Simulation summary

revM06 predicts that rhombohedral CdMgO2 [R-3m, #166] has a theoretical smallest direct gap of 5.475 eV. PBEsol gives trigonal Ca2BaS3 [P-3m1, #164] (on the lattice of BaSr2S3) a theoretical smallest direct gap of 2.632 eV. HSE06 gives orthorhombic Hg4MgSeTe4 [Imm2, #44] a theoretical smallest direct gap of 0.405 eV. DD-r2SCANH gives hexagonal TiGe2C3 [P6_3mc, #186] (on the lattice of TiSi2C3) a theoretical smallest direct gap of 2.437 eV. PBE0 gives monoclinic Sr2SiGeO6 [P2_1, #4] a theoretical smallest direct gap of 6.695 eV. Measurements on unstrained SnO (P4/nmm) find a smallest direct gap of 2.5 eV. HSE06 predicts that SnO [Pmn21] (+2% biaxial strain in the (001) plane) has a theoretical smallest direct gap of 3.010 eV. AM05 predicts that tetragonal BaNaSF [P4/nmm, #129] (+3.6% uniaxial strain along [001], other dimensions held) has a theoretical smallest direct gap of 3.089 eV. PBE0-1/3 gives cubic TaRhBa2O6 [Fm-3m, #225] a theoretical smallest direct gap of 4.827 eV. HSE06+D3(BJ) gives monoclinic AlLa2SbTe6 [Cm, #8] a theoretical smallest direct gap of 1.178 eV and a hole mass (harmonic mean over directions) of 0.418 m_e. Measurements on unstrained Mg2Si (Fm-3m) find a smallest direct gap of 2.17 eV (roughly, at 77 K, by reflectivity). r2SCAN0 predicts that Mg2Si [Fm-3m] (+1% uniaxial strain along [111]) has a theoretical smallest direct gap of 3.451 eV. LDA predicts that orthorhombic SnSi7 [Pmm2, #25] (at 1 GPa) has a theoretical smallest direct gap of 0.299 eV. RS-DDH predicts that orthorhombic ScSbO4 [Cmmm, #65] (-0.8% uniaxial strain along [010]) has a theoretical smallest direct gap of 3.848 eV. MS2 gives cubic GaLiNa2F6 [Fm-3m, #225] a theoretical smallest direct gap of 6.475 eV. HSE06 gives rhombohedral Al6Si5 [R-3c, #167] a theoretical smallest direct gap of 1.378 eV. RS-DDH gives monoclinic BiSbTe2Br2 [Pm, #6] (on the lattice of BiSbTe2I2) a theoretical smallest direct gap of 1.760 eV. HSE06 gives LiCu2AsS4 [I-42m] a theoretical smallest direct gap of 2.021 eV, a hole mass (harmonic mean over directions) of 0.553 m_e, a shear modulus (Hill average) of 26.24 GPa, a Young's modulus (Hill average) of 68.26 GPa, an elastic constant C11 of 78.06 GPa and an elastic constant C12 of 42.12 GPa. Experiment gives In0.5Ga0.5N (alloy, wurtzite, P63mc) a band gap of 1.75 eV (film, 295 K, optical absorption). PBEsol gives InGaN2 [R-3m] (on the lattice of ScGaN2) a theoretical smallest direct gap of 0.875 eV. HSE06 gives trigonal Al2AsSb [P3m1, #156] (+1% biaxial strain in the (0001) plane, other dimensions held) a theoretical smallest direct gap of 0.883 eV. LDA predicts that trigonal InSiS3 [P-31m, #162] has a theoretical smallest direct gap of 1.905 eV. As measured, CdO (Fm-3m) has a smallest direct gap of 2.22 eV (polycrystal, optical, degenerate n-type, annealed at 800 C, Burstein shifted, photocurrent spectroscopy). HSE06 predicts that wurtzite CdO (+4.5% biaxial strain in the (10-10) plane) has a theoretical smallest direct gap of 0.995 eV, an energy relative to the unstrained cell of 20.88 meV/atom and a mean in-plane stress, positive in tension of 4.785 GPa. HSE06 gives tetragonal GaTlLi2Te4 [I-4, #82] a theoretical smallest direct gap of 1.747 eV. As measured, BaS3 (P-421m) has an optical gap of 2.6 eV (give or take 0.1, at room temperature, from a Tauc plot of transmittance, on a polycrystalline film). DD-PBE0+SOC gives orthorhombic BaS3 [Aea2, #41] (-1.2% uniaxial strain along [010]) a theoretical smallest direct gap of 2.652 eV. As measured, unstrained PtS (P42/mmc) has an optical gap of 0.8 eV (300 K, direct). r2SCAN+rVV10 predicts that tetragonal PtS [P4_2/m, #84] (-4.5% uniaxial strain along [110]) has a theoretical smallest direct gap of 0.396 eV. As measured, Al2O3 (α, R-3c) at ambient pressure has a band gap of 8.7 eV (single crystal). DD-r2SCANH gives hexagonal Al2O3 [P6_3/mmc, #194] (at 8 GPa) a theoretical smallest direct gap of 8.377 eV.